[optB88-vdW] HfTiN2 [P63/mmc], (11-20) surface, 6.1 Å film: computed band gap = 0.00 eV
[BEEF-vdW] YCoAl2, (001) film, about 14 Å thick, with Ga for the outermost Al: computed band gap = 0.00 eV
[PBEsol] In6Sn7 [R-3m], (0001)-oriented surface, t_film = 10.1 Å: computed band gap = 0.00 eV
[HISS] MgZn3S4 [Cm]: computed band gap = 4.06 eV [expt.: Zn0.75Mg0.25S (alloy, P63mc): band gap 3.95 eV (film, 300 K, optical transmission)]
[HSE06] BaSrCaRuO6 [F-43m] (remark: not the ground state): computed band gap = 0.00 eV
[HISS+SOC] ScInGa2O6 [Imm2]: computed band gap = 5.09 eV
[r2SCAN] Sn2Ge3C [Imm2], (1 0 0)-oriented surface, t_film = 3.9 Å: computed band gap = 0.78 eV
[r2SCAN] Cs2RuO2Cl4 [I4/mmm]: computed band gap = 1.69 eV